Computed values

At the r2SCAN+D3 level, CaZn2N2 (P-3m1) shows a lattice constant a of 3.424 Å and a lattice constant c of 5.943 Å. Experimentally, it has a = 3.464, c = 6.01 Å (powder X-ray diffraction).
At the optB86b-vdW, under hydrostatic pressure level, monoclinic MgWO<sub>4</sub> shows a bulk modulus of 142 GPa. In experiments on it, the bulk modulus is 144 GPa (single crystal, high-pressure single-crystal diffraction of Macavei and Schulz).
According to vdW-DF-cx, Bi<sub>2</sub>MnTe<sub>4</sub> (R-3m) has a volume of 31 Å³ per atom. Experimentally, it has a volume of 31.69 Å³/atom (diffraction).
At the r2SCAN0 level, ErSi (Cmcm) shows a volume of 21 Å³ per atom. In the lab, it shows a volume of 20.49 Å³/atom (diffraction).
According to vdW-DF-cx, MgS (F-43m) has a calculated least direct gap of 3.42 eV.
At the vdW-DF-cx level, PtSe<sub>2</sub> (P-3m1) shows a lattice constant a of 3.772 Å and a lattice constant c of 4.870 Å. In the lab, PtSe2 (P-3m1) shows a = 3.724, c = 5.062 Å (trigonal, C6).
At the r2SCANh level, rock-salt AgCl (Fm-3m) shows an elastic constant C33 of 69.3 GPa, an elastic constant C44 of 6.2 GPa and an elastic constant C66 of 6.2 GPa. As measured, AgCl (Fm-3m) has a C44 of 6.25 GPa (single crystal, 293 K, ultrasonic).
At the PBE level, Ce<sub>7</sub>Ni<sub>3</sub> (P6<sub>3</sub>mc) shows a volume of 24 Å³ per atom.
According to r2SCAN0, Reuss's bound, as under hydrostatic pressure, rhombohedral Sb has a bulk modulus of 26 GPa. In the lab, Sb (R-3m) shows a bulk modulus of 38.3 GPa (298 K, isothermal).
At the r2SCAN+D4 level, monoclinic ZnB12O14(OH)10 (P2_1/c, #14) shows a lattice constant a of 11.447 Å, a lattice constant b of 8.535 Å, a lattice constant c of 8.631 Å and a cell angle β of 102.56 degrees.
According to r2SCANh, LuNi<sub>2</sub>B<sub>2</sub>C (I4/mmm) has a net moment of 0.1 μB per atom.
According to vdW-DF2, NaIn(TeO<sub>3</sub>)<sub>2</sub> (Pbca) has a volume of 16 Å³ per atom. As measured, NaIn(TeO3)2 (Pbca) has a volume of 14.96 Å³/atom (298 K, diffraction).
At the vdW-DF3-opt2 level, CsYCdSe<sub>3</sub> (Cmcm) shows a calculated least direct gap of 2.01 eV. In experiments on it, the optical gap is 2.54 eV (for light along the 11.1 Å axis, at an unstated temperature, by optical absorption, on a single crystal).
According to vdW-DF-cx, zircon-type ScPO4 (I41/amd) has an energy of formation of -3.0 eV per atom.
At the RPBE level, Sc<sub>2</sub>Al (P6<sub>3</sub>/mmc) shows a net moment of 0.0 μB per atom.
At the HSE06+D3 level, T′-phase Nd<sub>2</sub>CuO<sub>4</sub> shows a highest phonon at Γ with LO-TO splitting of 636 cm⁻¹.
At the HSE06 level, NaInO<sub>2</sub> (R-3m) shows a lattice constant c of 16.405 Å. Experiment gives NaInO2 (R-3m) a = 3.235, c = 16.35 Å (CsCl2I type).
According to r2SCAN0, Ni<sub>3</sub>Sn<sub>4</sub> (C2/m) has an isotropic shear modulus of 60.4 GPa, an isotropic Young's modulus of 156 GPa, an isotropic Poisson's ratio of 0.292, an elastic constant C11 of 228 GPa, an elastic constant C12 of 85.4 GPa and an elastic constant C13 of 71.9 GPa. Experiment gives Ni3Sn4 (C2/m) a shear modulus of 50 GPa (293 K, from Young's modulus and Poisson's ratio measured in compression), a Young's modulus of 133.3 GPa (298 K) and a Poisson's ratio of 0.33 (static compression test).
At the BEEF-vdW level, zinc-blende CdSe (F-43m) shows an elastic constant C33 of 52.0 GPa, an elastic constant C44 of 19.8 GPa and an elastic constant C66 of 19.8 GPa.
According to PBEsol, harmonic, on the crystal relaxed again in that, ZnMn2O4 (I41/amd) has a highest phonon at Γ with LO-TO splitting of 673 cm⁻¹.
According to PBEsol, YCu<sub>2</sub> (Imma) has an isotropic shear modulus of 22.9 GPa, an isotropic Young's modulus of 63.5 GPa, an isotropic Poisson's ratio of 0.387, an elastic constant C11 of 145 GPa, an elastic constant C12 of 66.7 GPa and an elastic constant C13 of 97.9 GPa.
According to AM05, Mn3Sn (P63/mmc) has a longitudinal speed of sound of 5.36 km/s, a transverse speed of sound of 2.71 km/s and a Debye temperature of 375 K.
At the BEEF-vdW level, K<sub>2</sub>Ce(PO<sub>4</sub>)<sub>2</sub> (I4<sub>1</sub>/amd) shows a calculated least direct gap of 1.24 eV. When K2Ce(PO4)2 (P21/c) is measured, the band gap is 2.46 eV (optical absorption).
At the PBE level, M'-YTaO<sub>4</sub> shows a volume of 13 Å³ per atom. Measurements on it find a volume of 12.25 Å³/atom (diffraction).
According to vdW-DF-cx, MnP-type RhGe has an energy of formation of -0.6 eV per atom. In the lab, RhGe (Pnma) shows a formation enthalpy of -110 kJ/mol (by direct synthesis calorimetry).
At the revPBE+D3 level, AlB2-type NbB<sub>2</sub> shows an energy of formation of -0.9 eV per atom. Experimentally, NbB2 (P6/mmm) has a formation enthalpy of -255.9 kJ/mol (298 K, fluorine bomb calorimetry).
At the HSEsol level, α-GeS (remark: of the electrons alone, at long wavelengths) shows a refractive index of 3.41 and a birefringence of 0.160. In experiments on it, the refractive index is 3.267 (at 589 nm).
At the r2SCANh level, EuIrGe<sub>3</sub> (I4mm) shows an isotropic shear modulus of 51.9 GPa, an isotropic Young's modulus of 133 GPa, an isotropic Poisson's ratio of 0.285, an elastic constant C11 of 184 GPa, an elastic constant C12 of 46.4 GPa and an elastic constant C13 of 71.8 GPa.
According to HSE06, perovskite RbMnF3 (Pm-3m) (on the r2SCAN+D3 structure) (remark: on the structure from r²SCAN+D3) has an electronic permittivity of 2.27. Experiment gives RbMnF3 (Pm-3m) an electronic permittivity of 2.09 (single crystal, infrared reflectivity at room temperature).
According to revTPSS, berthierite (FeSb2S4) (Pnma) has a spin moment of Fe of 0.00 μB.
At the rVV10 level, Ta (Im-3m) shows a volume of 19 Å³ per atom. When it is measured, the volume is 18.01 Å³/atom (diffraction).
At the r2SCAN+D3 level, delafossite CoPdO<sub>2</sub> shows a lattice constant a of 2.814 Å and a lattice constant c of 17.718 Å. Experiment gives CoPdO2 (R-3m) a = 2.83, c = 17.743 Å (delafossite).